First-principles data

Calculations on perovskite-type YRh3B in Pm-3m with r2SCAN yield a compression modulus of 193 GPa.
Calculations on cubic Hg2Ir2O7 in Fd-3m with r²SCAN+rVV10 yield a compression modulus of 198 GPa.
With r²SCAN+U+rVV10, we obtain for orthorhombic MgNiSiO4 in Pnma a compression modulus of 153 GPa.
Calculations on cubic TiWTc2 in Fm-3m with r2SCAN yield a compression modulus of 276 GPa.
Calculations on Ti8C3N2 in C2/m with r2SCAN yield a compression modulus of 181 GPa.
With PBEsol, we obtain for TiV2C2 in Immm a compression modulus of 217 GPa.
Calculations on triclinic Pb16CrZr15O48 in P1 with r2SCAN yield a compression modulus of 85 GPa.
Calculations on rhombohedral Zr3O in R32 with r²SCAN+rVV10 yield a compression modulus of 143 GPa.
Calculations on rhombohedral Pt2S3 in R-3m with r²SCAN+rVV10 yield a compression modulus of 59 GPa.
Calculations on rhombohedral MnPd12Cu6 in R-3 with r2SCAN yield a compression modulus of 172 GPa.
With r²SCAN+rVV10, we obtain for monoclinic BaCaI4 in P2/c a compression modulus of 21 GPa.
Calculations on tetragonal ZrNiGe2 in P4/nmm with PBEsol yield a compression modulus of 135 GPa.
With PBEsol, we obtain for monoclinic Zr6C5 in C2/m a compression modulus of 197 GPa.
With r²SCAN+rVV10, we obtain for monoclinic Cu2SnSe2S in Cc a compression modulus of 70 GPa.
With r²SCAN+rVV10, we obtain for tetragonal BaSrZrSnO6 in P4/nmm a compression modulus of 168 GPa.
Calculations on tetragonal MgPd4Au4 in I4/mmm with r2SCAN yield a compression modulus of 156 GPa.
Calculations on tetragonal CuHg2BS4 in I-4 with r²SCAN+rVV10 yield a compression modulus of 85 GPa.
With r²SCAN+rVV10, we obtain for tetragonal Ti3PdZn2 in P4mm a compression modulus of 141 GPa.
Calculations on monoclinic Tl2Mg3Cl8 in C2/m with r²SCAN+rVV10 yield a compression modulus of 27 GPa.
Calculations on monoclinic Ca2Mn3O8 in C2/m with r²SCAN+U+rVV10 yield a compression modulus of 148 GPa. As measured, it has a bulk modulus of 136.8 GPa (monoclinic layered, 290 K, high-pressure neutron powder diffraction).
Calculations on cubic Mo24ZnSi7 in Im-3 with r2SCAN yield a compression modulus of 263 GPa.
Calculations on fluorite-type PtSn2 with LDA yield a compression modulus of 114 GPa.
With r2SCAN, we obtain for Co2VGe in Fm-3m a compression modulus of 222 GPa.
With r2SCAN, we obtain for Y2NiSi in P21/m a compression modulus of 82 GPa.